Formula, Symmetry, System, Theory, Remark, Result, experiment
B20 ruthenium monosilicide, -, -, DFT-HSE06, -, calculated Eg^dir 0.87 eV; calculated band gap with SOC 0.66 eV, "band gap 0.26 eV (electrical transport), band gap 0.31 eV (activated resistivity)"
HgAg₂S₂, C2/m, neutral missing S atom (VS), r2SCAN+rVV10 with the RPA's correction, -, RPA-corrected sulfur vacancy formation energy 1.48 eV, -
CoMnB₃, Cmcm, -, DFT-r2SCAN, -, cell volume per atom 7.7 Å3/atom, -
ScInSe2, R-3m, Bi on Se's site, a hydrogen-like model (on r2SCAN+rVV10's band mass), a hydrogen-like estimate, energy of the defect's acceptor level (E_VBM = 0) 0.00 eV; energy separation between the deepest defect level and the nearest band edge 0.00 eV, -
CoScSi, Pnma, -, DFT-PBEsol, -, bulk elastic modulus 152 GPa, -
MoTaB(111) surface, Cmcm, -, DFT-r2SCAN, "on (111), O next to Ta, H to B and Ta", "Ea(H₂O* dissociation, r2SCAN) 0.53 eV; r2SCAN TS energy for H₂O dissociation relative to the gas-phase molecule and clean surface -0.47 eV; adsorption energy ΔE_ads of H₂O dissociated into neighboring fragments, calculated with r2SCAN -1.72 eV", -
Ir₃Co, P4/mmm, -, DFT-r2SCAN, -, cell volume per atom 13.4 Å3/atom, -
fluorite-type nickel disilicide, -, -, DFT-r2SCAN, -, E_f -0.35 eV per atom, formation enthalpy -87.7 kJ/mol (thermochemical value of Oelsen and Samson-Himmelstjerna)
Pb₃CuHf₅, P6₃/mcm, -, DFT-r2SCAN, -, equilibrium crystal shape (ECS) elongation 1.13; degree of flatness of the equilibrium particle shape 1; Wulff area fraction of the main facet family 52 %; area-weighted mean surface energy from the Wulff construction 1.35 J/m^2; ΔEf (5 nm particle) 0.054 eV per atom; sphericity of the equilibrium crystal shape 0.93, -
cubic zirconium tungstate, P2₁3, -, DFT-HSE06, -, calculated Eg^dir 5.27 eV, band gap 4.0 eV
InSc₂Se₄, Cmcm, -, r2SCAN+rVV10, -, magnetic moment per atom 0.00 μ_B/atom, -
δ-V₂LiO₅, Cmcm, -, DFT-r2SCAN, -, shear modulus G 23 GPa; Young's modulus E 62 GPa, -
ordered CdSnAs₁.₅P₀.₅, C2, -, HSE06+D3, -, E_f -0.13 eV per atom, -
Sn₂Hf, P6₂22, -, DFT-r2SCAN, -, bulk elastic modulus 102 GPa, -
Al₂Zn₃Ag₄(212) surface, P1̄, -, r2SCAN+rVV10, -, workfunction 4.64 eV, -
ZrMg₁₅Si₁₆O₄₈, Cmm2, -, DFT-HSE06, -, calculated band gap 1.46 eV, -